DFT results

formula & symmetry & system & method & result & lab value \\
\hline
rhombohedral Na$_2$Mn$_3$Cl$_8$ & #166 & - & r²SCAN+U+rVV10 & volume per atom 23.6 Å3/atom & volume = 24.19 Å³/atom (diffraction) \\
orthorhombic CrCoB & #62 & spin-restricted & r2SCAN & density ρ 7.65 g/cc; cohesive energy 4.98 eV/atom; density of states at the Fermi level 0.424 per eV per atom & - \\
orthorhombic rubidium lead trichloride & #62 & - & HSE06 with spin-orbit coupling & calculated VBM–CBM gap 4.17 eV & - \\
hexagonal dilead trioxide & #182 & - & r2SCAN & E$_f$ -1.07 eV/atom & Pb2O3 (P21/c): formation enthalpy = -491.7 kJ/mol (298 K) \\
Sc2MoB4 & Imm2 & - & r2SCAN & volume per atom 10.8 Å3/atom & - \\
monoclinic FeSiO$_2$(OH)$_2$ & #6 & - & r²SCAN+U & density ρ 4.14 g/cc; signed distance to the hull of all other phases (positive above) 106 meV/atom & - \\
triclinic BiCuW$_2$O$_8$ & #2 & - & HSE06 & calculated VBM–CBM gap 2.37 eV & smallest direct gap = 1.97 eV (triclinic, powder, steady-state photoluminescence) \\
orthorhombic K$_2$NiP$_2$ & #63 & - & r2SCAN & modulus of rigidity 16 GPa; Young modulus 40 GPa & - \\
triclinic Lu$_2$Hf$_6$O$_{15}$ & #1 & spin-restricted & r²SCANh & E$_f$ -3.83 eV/atom & - \\
hexagonal La$_2$CuGa$_3$ & #191 & - & r²SCAN+rVV10 & net magnetization 0.00 Bohr magnetons per atom & - \\
orthorhombic BCN & #36 & - & r²SCANh & calculated smallest direct gap 1.34 eV; density ρ 2.19 g/cc; signed distance to the hull of all other phases (positive above) 171 meV/atom & BCN (hexagonal): density = 2.237 g/cm³ (powder, X-ray density, sample 2 of 3, X-ray diffraction) \\
half-Heusler LiMgBi & #216 & - & r2SCAN & density ρ 5.16 g/cc; signed distance to the hull of all other phases (positive above) 180 meV/atom; cohesive energy 2.22 eV/atom & - \\
Ba₂CoTaO₆ & R3m, No. 160 & - & r²SCAN+U & density ρ 7.53 g/cc; signed distance to the hull of all other phases (positive above) 18 meV/atom & - \\
rhombohedral SrPtH$_2$ & #166 & - & HSE06 & E$_f$ -0.66 eV/atom & - \\
monoclinic FeNi$_3$Al$_2$Si$_2$ & #4 & - & r2SCAN & density ρ 6.18 g/cc; cohesive energy 4.91 eV/atom; density of states at the Fermi level 0.274 per eV per atom & - \\
orthorhombic Ba$_2$ZnF$_6$ & #64 & - & HSE06 & calculated smallest direct gap 7.35 eV; density ρ 5.45 g/cc & - \\
orthorhombic CsCu$_2$Br$_3$ & #63 & - & r²SCAN+rVV10 & density ρ 4.95 g/cc; signed distance to the hull of all other phases (positive above) 1 meV/atom; cohesive energy 3.18 eV/atom & - \\
tetragonal YNi$_4$As$_2$ & #136 & - & PBEsol+DMFT at 600 K with a fixed double counting, paramagnetic & DMFT-calculated electronic gap of the paramagnet 0.0 eV; DMFT mass enhancement 1.4; γ$_{DMFT}$ per f.u. 15.1 mJ/(mol K²); largest DMFT instantaneous on-site magnetic moment (z component) 1.00 Bohr magnetons; largest persistent on-site moment along one axis in the paramagnetic DMFT solution 0.1 Bohr magnetons & - \\
Ba2BiScO6 & Fm-3m & - & PBE & E$_f$ -2.41 eV/atom & - \\
hexagonal Na$_3$Pt$_{13}$B$_2$ & #191 & - & r2SCAN & density ρ 14.60 g/cc; signed distance to the hull of all other phases (positive above) 80 meV/atom; cohesive energy 5.24 eV/atom; density of states at the Fermi level 0.49 per eV per atom & - \\
PbCu2O4 & I41/a & - & r2SCAN & density ρ 8.65 g/cc & - \\
Tl2HgSe4 & I-42d & - & HSE06 & calculated VBM–CBM gap 1.36 eV & - \\
tetragonal TaSbO$_3$ & #82 & - & r²SCAN+D4 & net magnetization 0.00 Bohr magnetons per atom & - \\
cubic Rb$_2$NaIrBr$_6$ & #225 & spin-restricted & r2SCAN & E$_f$ -1.30 eV/atom & - \\